Calculated properties

Na2TaNbO6 in #146, uniaxially strained by +0.5% along [0001] / GGA-PBEsol / calculated band gap 2.58 eV
Na2Nb3S6 in #155, uniaxially strained by -1% along [0001] / PET-MAD-S 1.6 (machine-learned potential) / mean atomic volume 19.5 A^3/atom
rock salt LaTe in #225 / PBEsol+SOC / density of states within about 0.2 eV of the Fermi energy 0.731 states/eV per atom / mean Fermi velocity ⟨v_F⟩ 6.040 10⁵ m/s
ZrN in #216 / optB88-vdW / density of states within about 0.2 eV of the Fermi energy 0.363 states/eV per atom / mean Fermi velocity ⟨v_F⟩ 6.484 10⁵ m/s
In4NP2As in Amm2, at 8 GPa / GGA-PBEsol / lattice parameter a 3.869 Å / b-axis length 7.892 Å / c-axis lattice parameter 11.13 Å / ρ 5.963 g/cm3 / mean distance to the closest neighbouring atom 2.308 Å
HfTiCl8 in P2, +3% uniaxial strain along [001], other dimensions held / optB88-vdW / calculated band gap 2.25 eV
PbCr2SiO6 in #99 / LDA (remark: doubtful: it includes the strain energy of another functional's geometry) / heat of formation -1.79 eV per atom
Ba3SrNb2O9 in #164, +1.5% isotropic strain within the (0001) plane / GGA-PBE (remark: doubtful) / directional harmonic mean hole mass ⟨1/m_h*⟩⁻¹ 1.756 m0
sinoite (Si2N2O), uniaxially strained by -2.4% along [010] / GGA-PBE / lattice parameter a 9.017 Å / b-axis length 5.415 Å / c-axis lattice parameter 4.901 Å / ρ 2.781 g/cm3 / mean distance to the closest neighbouring atom 1.676 Å / shortest N nearest-neighbour distance 1.730 Å [experiment: Si2N2O (Cmc21): a = 8.891, b = 5.478, c = 4.83 Å (diffraction, on the paper's own axes); unstrained Si2N2O (sinoite, Cmc21): density = 2.84 g/cm³]
Ba2TiTaO6 in #123, -2% isotropic strain within the (001) plane / SevenNet-l3i5 (machine-learned potential) / E_strain 12.21 meV per atom / mean in-plane normal stress in the tension-positive convention -7.419 GPa
WSSe in #164, uniaxially strained by -1.2% along [1-100] / GFN1-xTB (tight binding) / lowest q = 0 optical phonon frequency ν_opt (minus sign if imaginary) 22.97 cm⁻¹
NiPbC in #216 / r²SCAN / heat of formation 1.54 eV per atom
Fe2IrPd in #123, +1.6% biaxial strain parallel to (001), zero out-of-plane strain / PET-OMat-S (machine-learned potential) / E_strain 6.825 meV per atom / mean in-plane normal stress in the tension-positive convention 4.970 GPa
GaAl3P3As in #160, uniaxially strained by +1% along [0001] / GGA-PBEsol / mean atomic volume 21.1 A^3/atom
Cd3SSeTe in #156, -2% isotropic strain within the (11-20) plane / GGA-PBEsol / out-of-plane strain normal to (11-20) 2.115 %
Co3Ni2Si10 in Immm, -2% biaxial strain in the (100) plane / SevenNet-l3i5 (machine-learned potential) / mean atomic volume 12.7 A^3/atom